DFT-PBE run on tetragonal CoSi2 (cobalt disilicide) [I4/mmm, #139], pressure: 4 GPa finished: mean atomic volume = 11.7 Å^3/atom; vs expt.: CoSi2 (Fm-3m) at ambient pressure: volume = 12.87 Å³/atom (diffraction)
DFT-PBEsol run on trigonal CsFeMo2O8 [P-3m1, #164] finished: mean atomic volume = 18.6 Å^3/atom
Stillinger-Weber (force field) run on rhombohedral Cd4Hg3SeTe6 [R3m, #160] finished: mean atomic volume = 32.9 Å^3/atom
PET-OMAD-S (machine-learned potential) run on hexagonal Mg7Sn [P-6m2, #187] finished: mean atomic volume = 22.3 Å^3/atom
GFN1-xTB (tight binding) run on orthorhombic ordered Ga0.75Al0.25P [Amm2, #38], pressure: 4.5 GPa finished: mean atomic volume = 20.9 Å^3/atom
RPBE run on monoclinic TiSi2O6 [C2, #5] finished: mean atomic volume = 15.0 Å^3/atom
DFT-PBE run on orthorhombic TiZr2S6 [Immm, #71] finished: mean atomic volume = 19.6 Å^3/atom
MACE-MPA-0 (machine-learned potential) run on rhombohedral ordered SnS0.5Se0.5 [R-3m, #166] finished: mean atomic volume = 26.4 Å^3/atom